Calculated properties

crystal & symmetry & system & functional & calculated E_gap [eV] & experiment \\
\hline
low-temperature LaIr2Si2 & - & - & DFT (PBE) & 0.00 & LaIr2Si2 (P4/nmm): band gap = 0 eV (a metal, no gap) \\
ordered MoS1.5Se0.5 & Pm & ultrathin sheet, layer count 4 & r2SCAN+D3(BJ) & 0.15 & MoS1.5Se0.5 (alloy, P63/mmc): optical gap = 1.79 eV (1 layer, photoluminescence) \\
α-LiGaO2 & - & (11-20) face, film thickness 7.2 Å & HSE06@PBE & 4.23 & bulk LiGaO2 (Pna21): band gap = 5.6 eV (powder, optical band gap) \\
hexagonal diamond Si & P63/mmc & (0001) face, hydrogen-terminated film, 12.6 Å thick & GLLB-SC & 1.24 & bulk Si (4-layer polytype, P63/mmc): band gap = 1.2 eV (optical transmission) \\
MoReSe4 & - & sheet & DFT (PBEsol) & 0.00 & - \\
ZrSnS2Se2 & - & ultrathin sheet & HSE06 hybrid DFT & 0.50 & - \\
ordered W0.5Mo0.5C & P-3m1 & (10-10) face, film thickness 10.1 Å & revPBE & 0.00 & bulk W0.5Mo0.5C (hexagonal, P-6m2): band gap = 0 eV (a metal, no gap) \\
PtPb4 & P4/nbm & (101) face, film thickness 4.4 Å & r2SCAN+SOC & 0.00 & bulk PtPb4 (tetragonal, related to C16, P4/nbm): band gap = 0 eV (a metal, no gap) \\
tetragonal SrHfO3 & I4/mcm & - & HSE06@PBE & 5.95 & SrHfO3 (cubic perovskite, Pm-3m): band gap = 6.1 eV \\
MgZnS2 & P-4m2 & - & WC & 2.52 & - \\
NbVO5 & Cm & (010) face, film thickness 9.3 Å & HSE06 hybrid DFT & 3.06 & - \\
3R-WS2 & R3m & sheet, 2 layers & HSE06@PBE & 1.99 & WS2 (R3m): optical gap = 2.0 eV (nanostructure, 1 layer, 295 K, photoluminescence) \\